According to DFT (PBEsol), a neutral Sb-site vacancy in ordered AlAs₀.₅Sb₀.₅ (space group P3m1) (calculated in a cell of 36 atoms) has an average outward displacement of the defect's nearest neighbors of -0.221 Å and a maximum change in position of a host atom of 0.737 Å.
At the PBE+D3(BJ) level, a Ta dopant on a Zr site in HfZrSnSe₆ (space group P3m1) (1 of 4 replaced) (remark: doubtful) shows a net spin magnetic moment per cell of 0.334 μ_B and a maximum atom-resolved spin moment of 0.120 μ_B.
At the DFT-LDA level, the (001) surface of rock-salt InN (space group Fm-3m) (7.0 Å film) (remark: doubtful) shows a density of states within about 0.2 eV of the Fermi energy of 0.131 states/eV per atom.
At the DFT-LDA level, AsP (space group Cmc2₁) (remark: doubtful: it includes the strain energy of another functional's geometry) shows a heat of formation of 0.07 eV/atom.
Experiment gives undoped BN (P-6m2) an optical gap of 6.04 eV (deep-UV cryogenic micro-photoluminescence of the exciton). At the rev-vdW-DF2 level, a neutral N-site vacancy (site 2 of 2) in BN (space group P6̄m2) (calculated in a cell of 36 atoms) shows a computed largest gap near E_F of 2.801 eV and a computed gap between the highest occupied and lowest unoccupied levels of 0.064 eV.
According to LAK, a 2D sheet of ordered TiS₀.₅TeSe₀.₅ has a work function φ of 4.85 eV.
According to DFT (PBEsol), thiospinel CuTi2S4 (space group Fd-3m) (remark: doubtful) has a density of states within about 0.4 eV of the Fermi energy of 0.476 states/eV per atom.
At the DFT (PBE) level, a (100)-oriented surface of ordered W₀.₅Mo₀.₅ (space group Cmmm) (t_film = 9.5 Å) shows a surface formation energy of 3.60 J/m^2.
According to DFT-LDA, a neutral Ge-on-Si antisite defect (next to 2 C) in Si₃CGe₂ (space group I4̄m2) (calculated in a cell of 30 atoms) has an average outward displacement of the defect's nearest neighbors of 0.098 Å and a maximum change in position of a host atom of 0.099 Å.
According to MACE-MPA-0 (machine-learned potential), ordered Hf₀.₅Ti₀.₅N (space group P4/mmm) has a heat of formation of -1.78 eV/atom.
In experiments on Al (Fm-3m), the mean surface energy is 0.98 J/m². According to DFT (PBE), a (001)-oriented surface of Al (t_film = 6.1 Å) has a surface formation energy of 0.98 J/m^2.
At the DFT (PBE) level, ordered In₀.₂Al₀.₈ (space group I4/mmm) shows a unit-cell edge length a of 2.968 Å and a c of 21.21 Å.
According to DFT (r2SCAN), CoTe (space group P63/mmc) (remark: doubtful: the average over energy may be far from the value at the Fermi level itself, and can even change the other way) has a density of states within about 0.4 eV of the Fermi energy of 0.765 states/eV per atom.
According to DFT-LDA, a (100)-oriented surface of ordered Cd₀.₈Zn₀.₂Te (space group Imm2) (t_film = 4.6 Å) has an EA of 3.41 eV.
According to WC, a (001)-oriented surface of B27 TiSi (t_film = 10.0 Å) has a work function φ of 4.09 eV.
According to DFT (PBE), InGaS₃ (space group R3c) has a volume of 20.8 Å³ per atom.